DFT-LDA predicts that the (010) face of ordered GeS<sub>0.2</sub>Se<sub>0.4</sub>Te<sub>0.4</sub> (Cm) (6.0 Å slab) (remark: doubtful: the cell's symmetry or starting geometry may have kept it from a lower structure) has a calculated minimum direct band gap of 0.688 eV.
HSE06@PBE predicts that rutile SnO<sub>2</sub> (P4<sub>2</sub>/mnm) has a calculated minimum direct band gap of 2.754 eV. Experimentally, it has a band gap of 3.6 eV (n-type).
DFT (PBE) gives a (10-10)-cut slab of ZnTe (≈11-Å-thick layer) a calculated minimum direct band gap of 1.564 eV.
HSEsol predicts that MoCrO5S (Pm) has a calculated minimum direct band gap of 2.218 eV.
HSE06@PBE gives the (100) face of In<sub>2</sub>O<sub>3</sub> (C2/m) (5.8 Å slab) a calculated minimum direct band gap of 2.086 eV. When bulk In2O3 (cubic bixbyite, Ia-3) is measured, the band gap is 2.7 eV (single crystal, photoemission).
vdW-DF-C09 gives a 2D sheet of MoSeTe (P6<sub>3</sub>mc) (thickness of 3 layers) (remark: doubtful: the gap is so narrow that the bands may be crossed or inverted) a calculated minimum direct band gap of 0.184 eV.
GLLB-SC predicts that ordered Ga<sub>0.5</sub>Al<sub>0.5</sub>N (P3m1) has a calculated minimum direct band gap of 4.568 eV.
HSE06@PBE predicts that a 2D sheet of monoclinic InSe (thickness of 3 layers) has a calculated minimum direct band gap of 2.011 eV. Experiment gives bulk InSe (rhombohedral, R3m) a smallest direct gap of 1.35 eV.
HSE06 hybrid DFT gives the (001) face of B1 CaTe (18.9 Å slab) a calculated minimum direct band gap of 2.411 eV.
DFT (PBE) gives a (110)-cut slab of AlP (thickness of about 12 Å, with substitution of the outermost P by Sb) (remark: doubtful: the gap is so narrow that the bands may be crossed or inverted) a calculated minimum direct band gap of 0.482 eV.
HSE06@PBE gives a 2D sheet of 1T-HfSe<sub>2</sub> (P-3m1) (1-layer) a calculated minimum direct band gap of 2.421 eV. When bulk HfSe2 (1T, P-3m1) is measured, the smallest direct gap is 2.02 eV (reflectivity).
PBE+D3(BJ) gives Hf<sub>2</sub>ZrSe<sub>6</sub> (P-31m) a calculated minimum direct band gap of 1.172 eV.
DFT-LDA gives a 2D sheet of ordered Hf<sub>0.75</sub>Ti<sub>0.25</sub>S<sub>2</sub> (P2/m) (thickness of 2 layers) a calculated minimum direct band gap of 0.529 eV.
WC predicts that ordered Sn<sub>0.5</sub>Ge<sub>0.5</sub>O<sub>2</sub> (Cmmm) has a calculated minimum direct band gap of 0.919 eV.
r2SCAN+rVV10 gives a 2D sheet of alpha-PbO (P4/nmm) (thickness of 3 layers) a calculated minimum direct band gap of 2.412 eV. Experimentally, bulk PbO (P4/nmm) has a smallest direct gap of 2.84 eV (300 K, optical absorption).
DFT (PBE) predicts that marcasite-type RuAs<sub>2</sub> has a calculated minimum direct band gap of 0.768 eV.
DFT-LDA predicts that the (010) surface of Bi3SbS2Te4 (Cm) (8.5 Å film) has a calculated minimum direct band gap of 0.469 eV.
PBE0@PBE predicts that the (010) face of CsGaSe<sub>3</sub> (P2<sub>1</sub>/c) (6.4 Å slab) has a calculated minimum direct band gap of 3.854 eV. Measurements on bulk CsGaSe3 (monoclinic, one-dimensional chains with diselenide units, P21/c) find a band gap of 2.17 eV (powder, UV/vis diffuse reflectance).
PBE0@PBE gives a 2D sheet of ordered As<sub>2</sub>S<sub>1.5</sub>Se<sub>1.5</sub> (Cm) (thickness of 2 layers) a calculated minimum direct band gap of 2.055 eV.
PBE0@PBE gives a 2D sheet of 2H-WTe<sub>2</sub> (thickness of 2 layers) a calculated minimum direct band gap of 2.256 eV.
DFT-LDA predicts that BiSbSe<sub>2</sub>Te (R3m) has a calculated minimum direct band gap of 0.265 eV. Experimentally, BiSbSe2Te (tetradymite solid solution, R-3m) has a band gap of 0.3 eV (77 K, scanning tunneling spectroscopy).
HSE03 gives Mg2SSe (R-3m) a calculated minimum direct band gap of 3.432 eV.
WC predicts that a (11-20)-cut slab of ordered Cd<sub>0.5</sub>Zn<sub>0.5</sub>S (with a thickness of about 8 Å, orientation given in the ordered crystal's own axes) has a calculated minimum direct band gap of 2.133 eV.
r2SCAN+D4 predicts that the (11-20) surface of Mg2CdZnO4 (P3m1) (4.9 Å film) has a calculated minimum direct band gap of 2.342 eV.